NaYMgWO6 (space group Pc) by an optimally tuned hybrid (PBE-based) → tuned short-range exact-exchange admixture 25.1 %, quadratic spread of the Wannier function used to tune the functional 1.08 Å²
ordered Mg0.8Zn0.2Se (space group P2_1, No. 4) by HSE06 → calculated bandgap energy 3.38 eV
Th3GeO8 (space group I-42m, No. 121) by r2SCAN → E_form -3.53 eV/atom
Ag40ScSb7S32 (space group Cm, No. 8) by r2SCANh → cell volume per atom 21.3 Å^3/atom
Zn2GeSiN4 (space group P2_1, No. 4) by G0W0 with spin-orbit coupling → calculated bandgap energy 4.49 eV
LaSbS3 (space group P2_12_12_1, No. 19) by r2SCAN → magnetization M 0.00 μB per atom
2H-MoSe2 (space group P63/mmc) by vdW-DF3-opt2 → cell volume per atom 20.6 Å^3/atom
silver zinc indium sulfide AgZn3InS5 (space group C222_1, No. 20), point defect V_Zn^{×}, Zn-rich by r2SCAN → formation enthalpy 3.62 eV
soda niter (NaNO3), face: (1 0 0) by r2SCAN → area-weighted mean surface energy from the Wulff construction 0.21 J m-2, largest {hkl} Wulff area fraction 89 %, equilibrium crystal shape (ECS) flatness 1.45, elongation of the equilibrium crystal habit 1, sphericity Ψ of the equilibrium particle shape 0.825, formation energy of a 5-nanometer particle -0.978 eV/atom
CrSiSe3 (space group R-3, No. 148), scheme: MBD-FI, parts: layers by HSE06+MBD-FI (on r2SCAN+rVV10's structures) → E_exf (HSE06+MBD-FI) 15.6 meV/Å²
barium titanium nitride Ba4TiN4 (space group P-1, No. 2) by HSE06 → calculated lowest direct bandgap 1.69 eV, calculated electronic band gap E_g with SOC included 1.66 eV
lanthanum zinc oxide La4Zn3O9 (space group C2/c, No. 15) by r2SCAN → bulk modulus B_0 68 GPa
barium lanthanum zinc sulfide BaLa2ZnS5 (space group I4/mcm, No. 140), (1 0 2) facet by r2SCAN → IP 5.12 eV
intermetallic Co47Ga16Bi (space group Fmm2, No. 42) by r2SCAN → magnetization M 1.21 μB per atom
Sr16WSi7O32 (0 0 1) (space group P1, No. 1) by r2SCAN (remark: perhaps lowered by a distortion) → specific surface energy 0.91 J m-2
SrTiGeO5 (space group P2_1/c, No. 14) by r2SCAN → density ρ 4.67 g/cc, energy relative to competing phases -18 meV per atom, cohesive energy 5.93 eV/atom
kesterite Cu2ZnSiTe4 (1 1 0) by r2SCAN+rVV10 → specific surface energy 0.56 J m-2
intermetallic Sc2IrAg (3 3 1) (space group Fm-3m, No. 225) by r2SCAN+rVV10 → specific surface energy 1.67 J m-2
indium tin sulfide In2SnS4 (space group C2/m, No. 12) by HSE06 with spin-orbit coupling where it matters, averaged at 300 K, over all directions → average hole effective mass (HSE06) 0.37 mₑ
intermetallic Y4UPd15 (space group P4/mmm, No. 123) by r2SCAN → density ρ 10.55 g/cc, energy relative to competing phases 4 meV per atom, cohesive energy 5.02 eV/atom, density of states at the Fermi level 0.33 per eV per atom
intermetallic TbPd5Al2 (space group I4/mmm, No. 139) by r2SCAN → modulus of rigidity 64 GPa, Young modulus 167 GPa
yttrium bismuth sulfide Y3BiS6 (space group P2_1/m, No. 11), vanadium atom occupying a Bi lattice site by the study of a defect in HSE06 (with r2SCAN's lattice and size correction) → donor level below the CBM (HSE06) 1.52 eV, E_A − E_VBM of the defect (HSE06) 1.10 eV, HSE06-calculated depth ΔE of the deepest defect level from the closer of E_c and E_v 1.10 eV
Cu2CdSnSeS3 (space group Cm), (10-1) surface by r2SCAN+rVV10 (remark: may be polar) → specific surface energy 0.62 J m-2
cation-ordered wurtzite Zn3WN4 by HSE06 → calculated lowest direct bandgap 4.04 eV, calculated electronic band gap E_g with SOC included 3.83 eV, density ρ 7.36 g/cc, energy relative to competing phases -126 meV per atom [expt.: band gap 4.0 eV (powder, diffuse reflectance)]
Pa (1 1 0) (space group I4/mmm, No. 139) by r2SCAN → specific surface energy 1.46 J m-2
V4SiC3 (20-21) (space group P6_3/mmc, No. 194) by r2SCAN → specific surface energy 2.14 J m-2
hafnium zirconium nitride Hf5ZrN5 (space group C2/m, No. 12), point defect V_N^{×}, N-rich by r2SCAN → formation enthalpy 3.69 eV
Sr7CuRu8F48 (space group P1) by r2SCAN (remark: the magnetic order is undecided) → magnetization M 0.08 μB per atom
HgTl2O (space group R3m) by G0W0@r2SCAN → calculated G₀W₀ quasiparticle band gap 0.78 eV
intermetallic TaNbV2Ni2 (1 0 2) (space group Amm2, No. 38), no spin by r2SCAN → specific surface energy 2.86 J m-2
scandium nickel germanide Sc3NiGe2 (space group Pnma, No. 62), (1 0 1) facet by r2SCAN (remark: on (101), O next to Sc, H to Ge and Sc) → activation barrier E_a for H2O(ads) dissociation calculated with the r2SCAN functional 0.17 eV, H2O dissociated-state energy with the fragments next to each other (r2SCAN meta-GGA) -2.65 eV, H2O dissociation TS energy (r2SCAN) -1.034 eV
Ba8AuTa7O16N8 (0 1 0) (space group P4mm, No. 99) by r2SCAN → specific surface energy 1.01 J m-2